Simulation summary

* Pt<sub>5</sub>SnSi (platinum tin silicide) in P4/mmm, No. 123, (113) facet: r²SCAN workfunction 5.0 eV
* MgSc<sub>4</sub>Al<sub>6</sub>O<sub>16</sub> (magnesium scandium aluminum oxide) in P2/c, No. 13: r²SCAN volume per atom 11 Å^3/atom
* AgAsBa₂Li₂Te₂ in P6₃mc: r²SCAN+rVV10 volume per atom 29 Å^3/atom
* CsTh2I5 in Pbcm: HSE06 calculated bandgap energy 0.6 eV
* CdBe3Se4 in Pmn21, (110) surface: r²SCAN+rVV10 VBM depth below vacuum 6.3 eV
* YMnFeO<sub>4</sub> (yttrium manganese iron oxide) in C2/m, No. 12: r²SCAN calculated density 4.97 g/cc, cohesive energy (E<sub>coh</sub>) 5.89 eV/atom
* Hf<sub>3</sub>Sn<sub>2</sub>N<sub>2</sub> (hafnium tin nitride) in R-3m, No. 166, (0001) facet, slab: large: BEEF-vdW, on RPBE's structures adsorption energy ΔE_H calculated with the BEEF-vdW functional 0.35 eV
* Mn<sub>2</sub>TiTe<sub>4</sub> (manganese titanium telluride) in Pnma, No. 62: r²SCAN shear modulus μ 25 GPa, modulus of elasticity in tension 62 GPa
* Cu<sub>2</sub>HfI<sub>6</sub> (copper hafnium iodide) in P-3, No. 147: r²SCAN+D4 net magnetization 0.0 μ_B/atom
* CuPt<sub>3</sub>O<sub>4</sub> (copper platinum oxide) in Pm-3n, No. 223: r²SCAN formation energy -0.4 eV/atom
* titania in P4<sub>1</sub>2<sub>1</sub>2, No. 92: r²SCAN volume per atom 12 Å^3/atom [observed: TiO2 (P42/mnm): volume 10.41 Å³/atom (diffraction)]
* PbCd3Si2O9 in P21/c: r²SCAN volume per atom 13 Å^3/atom
* Rb<sub>2</sub>AcF<sub>5</sub> (rubidium actinium fluoride) in Cmcm, No. 63: HSE06 calculated minimum direct band gap 7.81 eV, calculated band gap with SOC 7.60 eV
* BeScAlO<sub>4</sub> (beryllium scandium aluminum oxide) in Pnma, No. 62: HSE06 calculated minimum direct band gap 5.44 eV
* K<sub>2</sub>NbO<sub>3</sub>F in I4mm, No. 107: HSE06 calculated bandgap energy 3.1 eV
* Cd<sub>2</sub>Al<sub>4</sub>Cr<sub>6</sub>Te<sub>15</sub> (cadmium aluminum chromium telluride) in P31m, No. 157: r²SCAN+rVV10 (remark: the magnetic order is undecided) net magnetization 0.8 μ_B/atom
* Hf-Cu-Be compound Hf<sub>3</sub>CuBe<sub>5</sub> in P-62m, No. 189, (11-21) facet: r²SCAN surface energy 2.1 J m⁻²
* Ag<sub>2</sub>NiO<sub>2</sub> (silver nickel oxide) in R-3m, No. 166: r²SCAN+U calculated density 8.55 g/cc, energy relative to competing phases 32 meV atom⁻¹, electronic DOS g(E<sub>F</sub>) 0.29 per eV per atom
* TlPt<sub>2</sub>Se<sub>3</sub> (thallium platinum selenide) in P-3m1, No. 164: r²SCAN+rVV10 volume per atom 23 Å^3/atom
* SrV<sub>2</sub>O(PO<sub>4</sub>)<sub>2</sub> in Pnma, No. 62: r²SCAN+U calculated bandgap energy 0.9 eV
* La3AsN in Cmcm: r²SCAN largest atomic magnetic moment 0.15 Bohr magnetons, μ_0M_s 0.00 T, unsigned degree of spin polarisation at E<sub>F</sub> 0.00 %, min(E<sub>non</sub>-FM) − E<sub>FM</sub> -26 meV per magnetic atom
* titanium nitrate (100) surface in P2<sub>1</sub>/c, No. 14: r²SCAN+rVV10 surface energy 0.1 J m⁻²
* Ca<sub>7</sub>Ag<sub>24</sub>AuF<sub>48</sub> (calcium silver gold fluoride) in Cmm2, No. 35, (110) facet: r²SCAN surface energy 0.4 J m⁻²
* Mg-Ti-Ni compound Mg<sub>3</sub>TiNi<sub>2</sub> in Fd-3m, No. 227: r²SCAN calculated bandgap energy 0.0 eV